At the r2SCAN+rVV10 level, BaSrAuBi (F-43m) shows a volume of 33.4 Å³/atom.
According to DFT (PBEsol), Li3TaS4 (P-43m) has a volume of 27.3 Å³/atom.
At the DFT (r2SCAN) level, Zr2Pt (Immm) shows a volume of 19.9 Å³/atom.
At the DFT (PBEsol) level, La3YO (Pm-3m) shows a volume of 26.4 Å³/atom.
According to vdW-DF-cx, cadmium selenide (Fm-3m) ((110) biaxial strain, ε = -1.2%) has a volume of 22.5 Å³/atom. In the lab, unstrained CdSe (P63mc) shows a volume of 28.05 Å³/atom (diffraction).
At the DFT (PBEsol) level, Ta5Sn (Cmmm) shows a volume of 18.1 Å³/atom.
At the DFT (r2SCAN) level, Nb2Mn3Sn (R-3m) shows a volume of 15.7 Å³/atom.
According to optB88-vdW, YIrCoSi2 (I-4m2) has a volume of 15.9 Å³/atom.